Formula; Space group; System; expt.; Method; Remark; Result
ScInGa2O6; P-3m1; 1 + 1 superlattice; -; DFT (PBE); -; average electron effective mass 0.28 m_e
cubic perovskite strontium hafnium oxide; -; -; -; MACE-MPA-0 (machine-learned potential); -; volume 14.2 Å³ per atom
TaS2 (tantalum disulphide); -; two-dimensional structure, bilayer, 0° twist, S atop S; -; rev-vdW-DF2; -; "DOS within ~0.2 eV of EF 0.515 states/eV per atom; interlayer binding energy Eb of the two sheets 0.274 J m⁻²"
A15 Nb3Ge; Pm-3n; -; volume 17.25 Å³/atom (diffraction); MACE-MPA-0 (machine-learned potential); -; volume 17.1 Å³ per atom
Li2Mg2BiAs; #25; (3,3) superlattice; -; DFT (PBEsol); -; DOS within ~0.4 eV of EF 0.137 states/eV per atom
RbNbO3 (rubidium niobate); #99; -; -; SCAN; doubtful; average electron effective mass 0.53 m_e
Na4SiGeO6; #8; (2,2) superlattice; -; DFT-LDA; -; ΔEf -2.35 eV atom⁻¹
CsSc2CAs; #99; -; -; DFT (PBE); doubtful; average electron effective mass 1.12 m_e